Simulation summary

| Crystal | Space group | Case | Functional | Remark | Result | measured |
|---|---|---|---|---|---|---|
| Rb4GeP4Se12 | Pca21 | on the r2SCAN+rVV10 structure | r2SCANh | - | calculated smallest direct gap 2.25 eV | - |
| α-lithium iodate | - | - | RPBE | - | formation energy per atom -0.79 eV per atom | formation enthalpy -503 kJ/mol (298 K) |
| CsDyCdSe3 | Cmcm | - | LAK | - | formation energy per atom -1.56 eV per atom | - |
| KTiO(AsO4) | Pna21 | - | HSE06+D3 | of the electrons alone, at long wavelengths | optical index n 1.80; birefringence δ 0.0990 | size of the birefringence 0.0863 (at 1064 nm) |
| Ni3Nb | Pmmn | - | rev-vdW-DF2 | - | cell volume per atom 12.2 Å3/atom | volume 12.44 Å³/atom (diffraction) |
| thallium metal (Tl) | P63/mmc | - | rVV10 | - | cell volume per atom 31.5 Å3/atom | volume 28.04 Å³/atom (5 K, diffraction) |
| Nb2CAs MAX phase | P63/mmc | - | optB86b-vdW | - | formation energy per atom -0.72 eV per atom | - |
| europium oxysulfate (Eu2O2(SO4)) | C2/c | - | hybrid DFT (HSE06) | - | formation energy per atom -2.44 eV per atom | - |